C2H7K2NO13V2 (P-1): theory against experiment

Volume. Calculations give 10.88 Å³/atom with r2SCAN+U+rVV10. In the lab it is 11.30 Å³/atom (303 K, diffraction).